| Crystal | Symmetry | System | observed | Method | Remark | ΔE$_f$ [eV atom⁻¹] |
|---|---|---|---|---|---|---|
| Co6PtNi | P-6m2 | - | - | BLYP | doubtful: it includes the strain energy of another functional's geometry | 0.03 |
| Ru3NiGeSi3 | Pm | - | - | DFT-PBEsol | - | -0.55 |
| Li$_5$AsO | F-43m, cubic | - | - | DFT-PBE | doubtful: it includes the strain energy of another functional's geometry | -0.83 |
| VRhAs | Pnma | - | - | DFT-PBE | - | -0.47 |
| Cd$_3$GaN | Pm-3m, cubic | - | - | r2SCAN+SOC | - | 0.49 |
| B2 PdMn | - | - | - | RPBE | - | -0.36 |
| orthorhombic NbHfO4 | No. 65 | - | - | DFT-PBE | doubtful: it includes the strain energy of another functional's geometry | -2.91 |
| Cd$_4$HgTe$_5$ | Imm2, orthorhombic | - | - | MACE-MPA-0 (machine-learned potential) | - | -0.43 |
| W2MoN3 | P-6m2 | - | - | SevenNet-0 (machine-learned potential) | - | -0.29 |
| BaSrAl8 | Cmmm | - | - | DFT-PBE | - | -0.23 |
| RuPt$_2$Te$_6$ | C2/m, monoclinic | - | - | DFT (LDA) | doubtful: it includes the strain energy of another functional's geometry | -0.31 |
| CrGeO$_3$ | R-3, rhombohedral | - | - | DFT-r2SCAN | - | -1.79 |
| LaBiFe$_2$O$_6$ | R3, rhombohedral | - | - | revTPSS | doubtful: it includes the strain energy of another functional's geometry | -1.85 |
| CuSiO$_3$ | Pmn2$_1$, orthorhombic | - | - | SevenNet-l3i5 (machine-learned potential) | - | -1.67 |
| InS | - | 2D sheet | - | DFT-PBE | - | -0.52 |
| Ni$_6$GeSi$_5$ | Pmm2, orthorhombic | - | - | AM05 | doubtful: it includes the strain energy of another functional's geometry | -0.53 |
| AgCu2Sn | F-43m | - | - | revPBE | - | 0.12 |
| LiAgO | F-43m, cubic | - | - | PBE+D3(BJ) | - | -0.69 |
| In2PAs | Pm | - | - | SevenNet-l3i5 (machine-learned potential) | - | -0.23 |
| BaSr$_2$Co$_3$O$_6$ | P6$_3$22, hexagonal | - | - | PBE+U | - | -1.98 |
| CaSi | Fm-3m | - | CaSi (Cmcm): formation enthalpy -99.21 kJ/mol, or -0.5141 eV/atom (powder, 298 K, Knudsen effusion mass spectrometry and microbalance) | PBE+D3(BJ) | - | 0.21 |
| 2H-SiC | P63mc | started as wurtzite | SiC (phase not stated): formation enthalpy -65.3 kJ/mol (298 K) | DFT-PBE | - | -0.27 |
| Hf$_2$TiSe$_6$ | P-3m1, trigonal | - | - | DFT-r2SCAN | doubtful: it includes the strain energy of another functional's geometry | -1.45 |
| TaNbSe8 | P422 | - | - | PET-OMat-S (machine-learned potential) | - | -0.53 |
| zinc-blende SiGe | - | - | - | DFT-PBE | - | 0.05 |
| SnSSe | C2/m, monoclinic | - | - | SevenNet-l3i5+D3(BJ) (machine-learned potential) | - | -0.45 |
| Li$_3$MnB$_3$O$_7$ | P-1, triclinic | - | - | PBE+U | - | -2.62 |
| Sc4HfZrSi2O14 | Cm | - | - | SevenNet-l3i5 (machine-learned potential) | - | -3.26 |
| Ta2Al3 | P4/m | - | Ta2Al3 (phase not stated): formation enthalpy -94.6 kJ/mol, or -0.196 eV/atom (298 K, Knudsen effusion mass spectrometry) | DFT-r2SCAN | - | -0.29 |
| Ga$_2$Al$_2$SbAs$_3$ | P-4m2, tetragonal | - | - | DFT-PBEsol | - | -0.27 |
| Bi$_3$AlO$_6$ | R3, rhombohedral | - | - | DFT (LDA) | doubtful: it includes the strain energy of another functional's geometry | -1.80 |
| rhombohedral Pt3AlAgO8 | No. 160 | - | - | DFT-PBEsol | - | -0.83 |